Calculated properties

tetragonal RhNi₄₇Ge₁₆ [I4/mmm] by DFT (r2SCAN) -> cell volume per atom 11.1 Å3/atom
orthorhombic CuTmS₂ [Pnma] by DFT (r2SCAN) -> cell volume per atom 19.9 Å3/atom; vs experiment: volume = 20.40 Å³/atom (diffraction)
ErNbSi [P4/nmm] by DFT (r2SCAN) -> cell volume per atom 20.3 Å3/atom
rhombohedral Ni₅O₈ [R3̄m] by r2SCAN+U+rVV10 -> cell volume per atom 10.1 Å3/atom
tetragonal SnGeO₄ [I4₁md] by DFT (r2SCAN) -> cell volume per atom 10.8 Å3/atom
Cd(C4H4N2)(SCN)2 [P21/m] by r2SCAN+D4 -> cell volume per atom 13.8 Å3/atom; vs experiment: volume = 14.26 Å³/atom (293 K, diffraction)
cubic CoFe₁₂Ge₃ [Pm3̄m] by DFT (r2SCAN) -> cell volume per atom 12.0 Å3/atom
hexagonal Y₂₇GeB₅₃ [P6̄m2] by DFT (r2SCAN) -> cell volume per atom 12.3 Å3/atom